Calculated properties

KNbS2 [P-6m2] | r2SCAN | atomic volume 20.1 Å³/atom; vs experiment: KNbS2 (P63/mmc): volume 19.65 Å³/atom (diffraction)
Ag2CdGeS4 [I-42m], uniaxially strained by +1% along [100] | PET-OMat-S (machine-learned potential) | atomic volume 23.6 Å³/atom
Hg2Mg2SeTe3 [P-4m2] | LDA | atomic volume 32.0 Å³/atom
CrMo3Ru2 [R-3m], -1.2% biaxial strain in the (11-20) plane | r2SCAN | atomic volume 14.4 Å³/atom
Mo2Se2Te4W [P3m1], ε_biax = -1% in the (0001) plane | rVV10 | atomic volume 25.0 Å³/atom
C2SiW [Pmn21] | MACE-MPA-0 (machine-learned potential) | atomic volume 11.5 Å³/atom
AlCuO6Sn2 [R3], under 16 GPa pressure | rigid-ion Morse (force field) | atomic volume 9.6 Å³/atom
AlCu2 [P-3m1] | HISS | atomic volume 12.6 Å³/atom
Al4CuPdY2 [Amm2] | PET-MAD-S 1.6 (machine-learned potential) | atomic volume 18.6 Å³/atom
SnGe2Si5 [I-42m] | r2SCAN50 | atomic volume 21.8 Å³/atom
AlCd2 [P-62m] | HSE06 | atomic volume 21.4 Å³/atom
BNb2Sb [P63/mmc] | HISS | atomic volume 16.1 Å³/atom
monoclinic silicon arsenide | LDA | atomic volume 21.3 Å³/atom
HgMg2S4Zn [R3m] | r2SCAN | atomic volume 22.7 Å³/atom
cubic germanium selenide | PBEsol0 | atomic volume 21.1 Å³/atom; vs experiment: GeSe (Pnma): volume 22.91 Å³/atom (diffraction)
AlB4N5 [I-4m2], +1% uniaxial strain along [110] | GFN1-xTB (tight binding) | atomic volume 6.9 Å³/atom